DFT results

| Compound | Space group | Case | Functional | Remark | Result | experiment |
|---|---|---|---|---|---|---|
| orthorhombic NbHfTaC3 | Imm2 | - | HSE06 | - | density of electronic states g(E) within roughly 0.2 eV on either side of the Fermi level 0.240 states/eV per atom | - |
| cubic Cu3VS4 | P-43m | - | TM | - | enthalpy of formation -0.42 eV atom⁻¹ | - |
| Sc2S3 | R-3 | - | PET-OMAD-S (machine-learned potential) | - | average lattice thermal conductivity at 300 K 4.919 W m⁻¹ K⁻¹; lattice thermal conductivity perpendicular to the c axis at 300 K 5.534 W m⁻¹ K⁻¹; c-axis κ_lat at 300 K 3.688 W m⁻¹ K⁻¹; Tr(κL)/3 at 300 K with zero isotopic mass variance 4.931 W m⁻¹ K⁻¹ | - |
| monoclinic Ba2Ca2IBr7 | Cm | - | rev-vdW-DF2 | - | cell volume per atom 38.5 Å³/atom | - |
| tetragonal ZnGdPtGe2 | I-4m2 | on the lattice of MgGdPtGe2 | PBEsol | - | density of electronic states g(E) within roughly 0.2 eV on either side of the Fermi level 0.310 states/eV per atom; spin polarisation near the Fermi level -34.09 %; highest spin moment of any atom 6.978 μ_B | - |
| rhombohedral SrY2Al9 | R-3m | - | r2SCAN | - | resistivity ρ at 300 K 28.5 micro-ohm cm | - |
| HfZrMo3Cr | R3m | - | LDA | - | density of electronic states g(E) within roughly 0.4 eV on either side of the Fermi level 0.671 states/eV per atom | - |
| orthorhombic YGaTe2 | Amm2 | - | HSE06 | - | effective mass of electrons 0.12 m₀ | - |
| monoclinic Na2In3Br4Cl | C2/m | - | PBEsol | - | static dielectric constant ε0 18.9 | - |
| monoclinic MgAu2SnSSe3 | Cm | - | optB88-vdW | - | enthalpy of formation -0.41 eV atom⁻¹ | - |
| trigonal ordered Mg0.5Cd0.5S | P3m1 | -3% uniaxial strain along [1-100] | PBEsol | without LO-TO splitting | highest phonon wavenumber at q = 0 (without LO–TO splitting) 334 1/cm | - |
| orthorhombic Sc2SiO5 | Cmc21 | - | HSE06 | - | a-axis length 14.19 angstrom; b-axis length 4.991 angstrom; unit cell dimension c 5.187 angstrom; mass density 3.580 g/cm3; average nearest-neighbour interatomic distance 1.819 angstrom | Sc2SiO5 (C2/c): density 3.49 g/cm³ |
| zinc-blende HgSe | F-43m | - | N12-SX | - | cell volume per atom 29.6 Å³/atom | volume 28.07 Å³/atom (diffraction) |
| monoclinic NbW2 | C2/m | - | PBEsol | - | density of electronic states g(E) within roughly 0.2 eV on either side of the Fermi level 0.455 states/eV per atom | - |
| trigonal Ge2O | P-3m1 | - | PBEsol | doubtful: it relaxed to a cell whose proportions differ from the given one's by over 8% | lowest zone-center optical phonon frequency (negative if imaginary) -238.3 1/cm | - |
| Ti3STe5 | P3m1 | - | SCAN+rVV10 | - | cell volume per atom 26.0 Å³/atom | - |